{"formula": "Ag₂CdGeTe₄", "sg": "I4̄2m", "xc": "HSE", "strongest IR peak position in HSE06 [1/cm]": 214, "HSE06 I_IR of the most intense line [km/mol per formula unit]": 265, "volume-normalized sum of all IR mode intensities calculated with HSE06 [km/mol per Å³]": 3.06, "HSE06 IR intensity ratio I_max/ΣI [%]": 33, "highest zone-centre vibrational wavenumber from HSE06, excluding the LO shift [1/cm]": 230}
{"formula": "W₂NiCu", "sg": "I4/mmm", "xc": "r²SCAN", "calculated density [g/cm3]": 15.17, "formation energy with respect to competing phases [meV/atom]": 315, "atomization energy per atom [eV per atom]": 5.83, "N(E_F) [per eV per atom]": 1.11}
{"formula": "Co₂MnSiO₆", "sg": "P1̄", "xc": "r2SCAN+U", "calculated minimum direct band gap [eV]": 1.12}
{"formula": "IrSF", "sg": "R3̄m", "xc": "r2SCAN+rVV10", "volume [Å³/atom]": 15.8}
{"formula": "brownmillerite-type Ca₂Al₂O₅(310) surface", "xc": "r²SCAN", "remark": "may be polar", "E_surf [J m-2]": 1.64}
{"formula": "NaAlTe₂", "sg": "C2/c", "xc": "r²SCAN", "shear modulus [GPa]": 10.2, "E [GPa]": 25.6}
{"formula": "Ti₃MnFe₄Co₄Si₄", "sg": "Fm3̄m", "xc": "r²SCAN", "net magnetization [Bohr magnetons per atom]": 0.44}
{"formula": "B5C36N5", "sg": "P1", "xc": "r²SCAN", "shear modulus [GPa]": 106, "E [GPa]": 255}
{"formula": "AlPO₄", "sg": "P2", "xc": "r²SCAN", "r2SCAN high-frequency relative permittivity": 2.29, "expt.": "AlPO4 (P3221): electronic permittivity = 2.35 (along c, optical value quoted from Weber's handbook)"}
{"formula": "V4AlC4", "sg": "I4/m", "xc": "GGA-PBEsol", "calculated density [g/cm3]": 5.28, "formation energy with respect to competing phases [meV/atom]": 100, "N(E_F) [per eV per atom]": 0.38}
{"formula": "TiV3N4", "sg": "Pm-3m", "xc": "r²SCAN", "net magnetization [Bohr magnetons per atom]": 0.00}
{"formula": "Nb₂V₅Cu₃", "sg": "P4/nmm", "xc": "r²SCAN", "net magnetization [Bohr magnetons per atom]": 0.00}